First-principles data

[r2SCAN meta-GGA] HfAu4Ga (space group Cmmm, no. 65), (100) facet, film thickness 9.8 Å: computed band gap = 0.0 eV
[DFT (PBEsol)] Ti3ZnAl (space group Cmcm, no. 63), (001) facet, film thickness 7.8 Å: computed band gap = 0.0 eV
[DFT-LDA] Cu4ZrS4 (space group I-42m), (001) surface, 10.7 Å film: computed band gap = 1.2 eV
[HISS] Pd2NiAu (space group R-3m, no. 166), (11-20) facet, film thickness 9.6 Å: computed band gap = 0.0 eV
[r2SCAN meta-GGA] PtIn5 (space group I4/mcm, no. 140), (110) facet, film thickness 3.5 Å: computed band gap = 0.0 eV
[HSE06 hybrid DFT] ScHfAg (space group Pnma, no. 62), (001) facet, film thickness 12.1 Å: computed band gap = 0.0 eV
[HSE06 hybrid DFT] Li4BaBi2 (space group C2/m): computed band gap = 0.8 eV
[PBEsol+DMFT] Tc2PdPtO8 (space group P-1, no. 2): computed band gap = 0.0 eV
[EV93] Sr2Pt2InSn3 (space group P1, no. 1): computed band gap = 0.0 eV
[HSE06 hybrid DFT] Al3GaBP5 (space group Cm, no. 8): computed band gap = 1.8 eV
[DFT (PBEsol)] Ni7Cu2 (space group P-62m, no. 189), (10-10) facet, film thickness 5.9 Å: computed band gap = 0.0 eV
[HISS] strontium orthostannate (space group Cmce, no. 64), (110) facet, film thickness 10.4 Å: computed band gap = 4.6 eV; vs lab value: bulk Sr2SnO4 (Cmce): optical gap = 4.6 eV (roughly, at an unstated temperature, by optical absorption)
[HSE06+D3] CdI2-type CaI2 (space group P-3m1), sheet, 2 layers: computed band gap = 5.0 eV; vs lab value: bulk CaI2 (P-3m1): band gap = 6.0 eV
[HSE06 hybrid DFT] Sr2ZnPAs (space group P21/m, no. 11): computed band gap = 1.1 eV
[r2SCAN meta-GGA] Sr2SiGeS6 (space group Fm-3m, no. 225): computed band gap = 0.0 eV
[HSE06 hybrid DFT] Mg2Rh3In (space group Cmmm, no. 65), (100) facet, film thickness 11.0 Å: computed band gap = 0.0 eV
[HISS] FeRhPdZn (space group F-43m, no. 216), (110) facet, film thickness 4.2 Å: computed band gap = 0.0 eV
[r2SCAN50] RbKZrCl6 (space group I-4): computed band gap = 8.2 eV
[EV93] BaRh2Sb (space group R-3m, no. 166), (10-10) facet, film thickness 3.9 Å: computed band gap = 0.0 eV
[r2SCAN meta-GGA] BaAu3Si (space group R3m, no. 160), (11-20) facet, film thickness 6.8 Å: computed band gap = 0.0 eV
[DFT (PBEsol)] W5Cr (space group C2/m, no. 12): computed band gap = 0.0 eV
[HISS] Ra2YMoO6 (space group Fm-3m, no. 225), (110) facet, film thickness 6.0 Å: computed band gap = 0.0 eV
[DFT (PBEsol)] Co3Ag3Cu (space group R3m, no. 160), (11-20) facet, film thickness 4.0 Å: computed band gap = 0.0 eV
[SCAN] GeSi5 (space group R32), (10-11) surface, 11.1 Å film, hydrogen-capped: computed band gap = 1.4 eV